| compound | space group | case | method | remark | result | experimental value |
|---|---|---|---|---|---|---|
| chalcopyrite InGaP2 | - | +1.5% biaxial strain parallel to (001) | rev-vdW-DF2 | - | calculated minimum vertical band gap 0.841 eV | unstrained Ga0.5In0.5P (alloy, F-43m): band gap 1.92 eV (298 K, totally disordered alloy, near 1:1 Ga:In) |
| r-boron nitride | - | - | rev-vdW-DF2 | - | E_f -1.37 eV/atom | formation enthalpy -247.6 kJ/mol (r-BN (rhombohedral), 298 K, derived from measured w-BN to r-BN transformation enthalpy, transformation enthalpy calorimetry) |
| orthorhombic W3MoN4 | Pmm2 | +1.6% biaxial (100) strain at constant perpendicular cell length | DFT (PBE) | - | nearest-neighbor distance averaged over all atoms 2.170 Å; shortest center-to-vertex distance in the W coordination polyhedron 2.128 Å; distance from W to its farthest first-shell neighbor 2.318 Å | - |
| In2PSb | R3m | - | PET-MAD-S 1.6 (machine-learned potential) | - | bulk modulus B 51 GPa | - |
| rhombohedral ZrNb3WC5 | R3m | - | PET-MAD-S 1.6 (machine-learned potential) | - | second-order elastic constant C44 199.4 GPa; Poisson's ratio (Voigt–Reuss–Hill average) 0.262; longitudinal sound velocity v_l (polycrystalline) 7.415 km/s; transverse wave speed c_T in a polycrystalline solid 4.210 km/s; Debye temperature from elastic constants 619.1 K | - |
| rhombohedral InAlPSb | R3m | - | r2SCAN meta-GGA | - | calculated band gap E_g 0.55 eV | - |
| tetragonal BaSrTiHfO6 | I-4 | +2% biaxial (110) strain at constant perpendicular cell length | DFT (PBEsol) | - | strain energy 12.48 meV per atom; average in-plane stress (σ_xx + σ_yy)/2 (tensile > 0) 7.497 GPa | - |
| orthorhombic MoCo2B4 | Immm | -1.5% biaxial strain parallel to (010) | DFT (PBEsol) | - | a-axis lattice constant 2.961 Å; unit-cell edge length b 3.068 Å; cell parameter along the c axis 12.18 Å; volumetric mass density 7.715 g cm⁻³; nearest-neighbor distance averaged over all atoms 1.900 Å; shortest center-to-vertex distance in the B coordination polyhedron 1.757 Å | MoCo2B4 (Immm): a = 3.013, b = 3.072, c = 12.524 Å (single crystal, 293 K, single-crystal X-ray diffraction, on the paper's own axes) |
| wurtzite BAs | P63mc | -2% biaxial strain in the (0001) plane | DFT (PBEsol) | - | calculated band gap E_g 1.04 eV | unstrained BAs (cubic (zinc blende), F-43m): band gap 1.82 eV (single crystal, 300 K, UV-visible absorption) |
| tetragonal Cu2Co3Ni3 | P4mm | - | SevenNet-l3i5 (machine-learned potential) | - | second-order elastic constant C44 123.2 GPa; Poisson's ratio (Voigt–Reuss–Hill average) 0.331; longitudinal sound velocity v_l (polycrystalline) 5.958 km/s; transverse wave speed c_T in a polycrystalline solid 2.997 km/s; Debye temperature from elastic constants 449.0 K | - |
| trigonal HgZnSe2 | P3m1 | - | SevenNet-0 (machine-learned potential) | - | lowest optical-branch frequency at the BZ center (negative for an imaginary mode) 10.95 cm^-1 | - |
| monoclinic Co3ZnF8 | P2/m | ε_[010] = -1.5%, uniaxial | WC | - | magnetic moment 0.75 μB per atom | - |
| cubic Cr3GaO | Pm-3m | using the Cr3GaN cell parameters | SCAN | - | near-Fermi-level density of states (DOS, window half-width ≈ 0.2 eV) 0.825 states/eV per atom; spin polarization near the Fermi level 1.90 %; maximum local spin moment 1.053 Bohr magnetons | - |
| trigonal Al4PAs2Sb | P3m1 | - | r2SCAN meta-GGA | - | lowest optical-branch frequency at the BZ center (negative for an imaginary mode) 50.99 cm^-1 | - |
| Mn2AlB2 MAB phase | Cmmm | +2.4% uniaxial strain along [100], other dimensions held | DFT (PBE) | - | near-Fermi-level density of states (DOS, window half-width ≈ 0.2 eV) 0.532 states/eV per atom; spin polarization near the Fermi level 31.26 %; maximum local spin moment 0.435 Bohr magnetons; uniaxial stress (tension positive) 10.15 GPa | unstrained Mn2AlB2 (Cmmm): ordered moment 0.71 μB (for Mn, 1.6 K, neutron powder diffraction) |
| Ta2TiVC4 | P2/m | - | PET-OMAD-S (machine-learned potential) | - | E_f -0.72 eV/atom | - |
| P-gold(I) bromide | - | +0.8% biaxial strain parallel to (001) | PBE+D3(BJ) | without LO-TO splitting | highest-frequency Γ mode without LO–TO splitting 241 cm^-1 | - |
| rhombohedral AgCrSeTe | R3m | - | r2SCAN meta-GGA | - | magnetic moment 0.75 μB per atom | - |
| fcc gold | - | - | DFT (PBEsol) | doubtful | second-order elastic constant C11 193.9 GPa; second-order elastic constant C12 165.7 GPa; Poisson's ratio (Voigt–Reuss–Hill average) 0.430; longitudinal sound velocity v_l (polycrystalline) 3.321 km/s | C11 186 GPa (single crystal, 298 K, adiabatic), C12 162.98 GPa (single crystal, 296.5 K), Poisson's ratio 0.44 (fcc), longitudinal speed of sound 3240 m/s (293 K, hard-drawn) |
| monoclinic CoNi2Cu3 | Cm | - | PET-OMat-S (machine-learned potential) | - | mean atomic volume 11.4 Å³/atom | - |
| hexagonal AlTaSe4 | P-6m2 | at 1.5 GPa | optB88-vdW | - | calculated band gap E_g 0.00 eV | - |
| Ta2S5 | I4/mmm | - | PET-MAD-S 1.6 (machine-learned potential) | - | Debye temperature from elastic constants 257.6 K | - |
| cubic AsTe | F-43m | - | r2SCAN meta-GGA | - | volumetric mass density 4.710 g cm⁻³; nearest-neighbor distance averaged over all atoms 2.852 Å; a-axis lattice constant 6.586 Å; d_min(Te–any atom) 2.852 Å | - |
| trigonal In3GaSe3S | P3m1 | - | PBE+D3(BJ) | - | a-axis lattice constant 3.926 Å; cell parameter along the c axis 16.33 Å; volumetric mass density 5.205 g cm⁻³; nearest-neighbor distance averaged over all atoms 2.585 Å; shortest center-to-vertex distance in the Ga coordination polyhedron 2.525 Å; distance from Ga to its farthest first-shell neighbor 2.624 Å | - |